| Compound | Space group | System | Theory | Remark | Result | experimental value |
|---|---|---|---|---|---|---|
| tolbachite (cupric chloride) | - | two-dimensional (2D) nanosheet, 1L | PBE+D3(BJ) | - | cleavage energy E_cl 0.21 J/m² | - |
| nickel disilicide (NiSi2) | Fm-3m, No. 225 | (111) slab, 12.4 Å thick film | r²SCAN | - | WF 4.62 eV | NiSi2 (Fm-3m): work function = 5.03 eV |
| Nb2TaTiN4 | P3m1, No. 156 | bismuth-on-tantalum substitution (Bi_Ta), 1/4 substitution | r2SCAN+SOC | - | D(E) averaged from about 0.4 eV below to about 0.4 eV above E_F 0.307 states/eV per atom | - |
| Ga2AlN3 | Fmm2, No. 42 | two-dimensional (2D) nanosheet, 3 monolayers | r2SCAN+rVV10 | - | electron affinity (EA) 3.21 eV | - |
| Bi3SbS2Te4 | Cm, No. 8 | - | PET-OMAD-S (machine-learned potential) | doubtful: it includes the strain energy of another functional's geometry | formation energy from the elements -0.24 eV/atom | - |
| NiPtGeSi (010) surface | Pmc21, No. 26 | 5.9 Å thick film | GGA-PBEsol | - | WF 4.79 eV | - |
| WReO6 | Cmmm | neutral O vacancy (site 6 of 6), 24-atom cell, from the pure elements | GGA-PBEsol | - | energy of formation 4.01 eV | - |
| rock-salt InP | Fm-3m | Cd substituting for In, 1 in 16 | GGA-PBE | doubtful | D(E) averaged from about 0.4 eV below to about 0.4 eV above E_F 0.518 states/eV per atom | - |
| ordered Si0.5Ge2.5P4 | Pm, No. 6 | - | optB86b-vdW | doubtful: it includes the strain energy of another functional's geometry | enthalpy of mixing ΔH_mix from the P63/m end members Si3P4 and Ge3P4 5.303 meV atom⁻¹ | - |
| zinc-blende cadmium(II) oxide | - | - | GGA-PBE | doubtful: it includes the strain energy of another functional's geometry | formation energy from the elements -0.97 eV/atom | CdO (monteponite, Fm-3m): formation enthalpy = -61.7 kcal/mol (298 K) |
| orthorhombic PtSi | Pnma | (010) surface, 7.3 Å film | PW91 | - | D(E) averaged from about 0.2 eV below to about 0.2 eV above E_F 0.385 states/eV per atom | - |
| nickel monosilicide (NiSi) | - | (001) slab, thickness ~9 Å, Pd replacing the outermost Ni atoms | GGA-PBEsol | - | D(E) averaged from about 0.2 eV below to about 0.2 eV above E_F 0.314 states/eV per atom | - |
| zinc-blende GaAs | F-43m | (110) surface, 6.0 Å film | HSE06@PBE | - | calculated band-gap energy 0.88 eV | bulk GaAs (sphalerite, F-43m): band gap = 1.42 eV (298 K) |
| WC-type vanadium mononitride | P-6m2, No. 187 | - | RPBE | doubtful | D(E) averaged from about 0.2 eV below to about 0.2 eV above E_F 0.153 states/eV per atom | - |
| CuPt-type In0.5Ga0.5As (11-20) surface | - | 12.5 Å thick film | HSE | - | calculated smallest valence-to-conduction band gap at the same k-point 1.403 eV | bulk In0.5Ga0.5As (alloy, F-43m): band gap = 0.75 eV |
| zinc-blende AlAs | F-43m | - | HSE06@PBE | - | calculated widest DOS gap near the Fermi level E_F 2.132 eV; calculated HOMO-LUMO energy gap ΔE_HL 2.132 eV | band gap = 2.16 eV |